First-principles data

Cr1 Fe1 Hg1 Zn1 (P4mm, No. 99)
functional: MS2
remark: not the ground state; doubtful: it includes the strain energy of another functional's geometry
formation energy: 0.3 eV per atom

copper antimony disulfide (R-3m, No. 166)
functional: r²SCAN+SOC
formation energy: -0.1 eV per atom
observed: CuSbS2 (Pnma): formation enthalpy -127 kJ/mol (at 298 K, by electromotive force measurements)

defect chalcopyrite cadmium indium selenide
functional: PBE+D3(BJ)
formation energy: -0.5 eV per atom

ZrSiO4 (P4/mmm)
functional: PBE+D3(BJ)-ATM
formation energy: -2.3 eV per atom
observed: ZrSiO4 (phase not stated): formation enthalpy -2033.4 kJ/mol (298 K)

Bi1 O6 Pb2 Sc1 (P4/mmm, No. 123)
functional: LDA
formation energy: -1.9 eV per atom

Ca1 Ce1 Cu1 O4 (Aem2, No. 39)
functional: PBEsol
remark: doubtful: it includes the strain energy of another functional's geometry
formation energy: -2.4 eV per atom

WMoC2 (Pmm2)
functional: SevenNet-l3i5 (machine-learned potential)
formation energy: -0.2 eV per atom

Al2 N5 Sc2 Y1 (R3m, No. 160), R3m-ordered, unlike-pair fraction 30%
functional: PBEsol
formation energy: -1.6 eV per atom

3R-MoSSe (R3m)
functional: rev-vdW-DF2
formation energy: -0.9 eV per atom

Hf2CTa (Imm2)
functional: LAK
remark: doubtful: it includes the strain energy of another functional's geometry
formation energy: -0.1 eV per atom

Cd1 Se1 Te4 Zn4 (R-3m, No. 166)
functional: LDA
formation energy: -0.2 eV per atom

ReSSe (P63mc)
functional: PET-OMat-S (machine-learned potential)
remark: doubtful: it includes the strain energy of another functional's geometry
formation energy: -0.2 eV per atom

CdHgS2 (P-4m2)
functional: PBEsol+D3(BJ)
formation energy: -0.5 eV per atom

Cd1 Ge2 O4 Sn1 (Cm, No. 8)
functional: PBE
remark: doubtful: it includes the strain energy of another functional's geometry
formation energy: -1.0 eV per atom

Ba1 Li4 N2 (I4₁/amd, No. 141)
functional: SCAN
remark: doubtful: it includes the strain energy of another functional's geometry
formation energy: -0.5 eV per atom

h-ScN (P63/mmc), started as wurtzite
functional: PET-OMat-S+D3(BJ) (machine-learned potential)
formation energy: -2.0 eV per atom
observed: ScN (Fm-3m): formation enthalpy -284.5 kJ/mol (single crystal, 298 K)

Al1 F1 Pb1 S2 (P4/mmm, No. 123)
functional: PET-MAD-S 1.6 (machine-learned potential)
formation energy: -1.6 eV per atom

GeSb2S4 (R3m)
functional: r²SCAN+rVV10
formation energy: -0.3 eV per atom

TaMoS3Se (P3m1)
functional: PBE
remark: doubtful: it includes the strain energy of another functional's geometry
formation energy: -0.9 eV per atom

S5 Ta1 V1 (P2₁/m, No. 11)
functional: optB86b-vdW
formation energy: -0.7 eV per atom

InGaSeTe (P-6m2)
functional: PBE+D3
formation energy: -0.4 eV per atom

Na1 O5 P1 V1 (C2/c, No. 15), spin-polarized, FM
functional: AM05
formation energy: -2.4 eV per atom

S3 Se3 Sn2 Ti1 (Cm, No. 8)
functional: r²SCAN+rVV10
formation energy: -0.8 eV per atom

Al3 As2 N1 (I-4m2, No. 119)
functional: r²SCAN+D3(BJ)
remark: doubtful: it includes the strain energy of another functional's geometry
formation energy: -0.6 eV per atom